Simulation summary

We ran PBEsol0 on Hg$_{2}$Zn$_{3}$MgS$_{6}$ (P1) and found that its volume is 21.5 Å³ per atom.
We ran rev-vdW-DF2 on Ti2Se3Te (P-6m2) (+2.4% uniaxial strain along [0001]) and found that its volume is 23.5 Å³ per atom.
When Al$_{3}$CuRu$_{4}$ (R$\bar{3}$m) is calculated with r2SCAN meta-GGA, the volume is 13.1 Å³ per atom.
In the lab, unstrained PtMn3 (Pm-3m) shows a volume of 14.08 Å³/atom (diffraction). When PtMn$_{3}$ (P$\bar{4}$m2) (+4.5% equibiaxial strain in (100)) is calculated with DFT (PBEsol), the volume is 13.2 Å³ per atom.
When MoNb$_{7}$ (I4/mmm) is calculated with PET-OMat-S (machine-learned potential), the volume is 17.9 Å³ per atom.
When Co$_{8}$WNb$_{2}$Ta (P3m1) is calculated with r2SCAN meta-GGA, the volume is 12.2 Å³ per atom.
When MoNb$_{2}$O$_{8}$ (Cmm2) (+3% equibiaxial strain in (001)) is calculated with r2SCAN meta-GGA, the volume is 14.7 Å³ per atom.
We ran DFT (PBEsol) on AuAgLa$_{4}$Si$_{4}$ (Cm) and found that its volume is 23.3 Å³ per atom.
When unstrained SnTa2O6 (Cc) is measured, the volume is 12.85 Å³/atom (diffraction). When SnTa$_{2}$O$_{6}$ (C2/c) (-2% [010] uniaxial strain) is calculated with r2SCAN+D3(BJ)-ATM, the volume is 12.8 Å³ per atom.
As measured, Br (Cmce) has a volume of 33.99 Å³/atom (250 K, diffraction). When Br (Cmce) is calculated with r2SCAN+rVV10, the volume is 30.5 Å³ per atom.
We ran DFT (PBEsol) on AlCo$_{4}$Mn$_{2}$Ge (R$\bar{3}$m) and found that its volume is 11.2 Å³ per atom.
When Ni$_{6}$FeZr (P4/mmm) is calculated with EAM (force field), the volume is 11.7 Å³ per atom.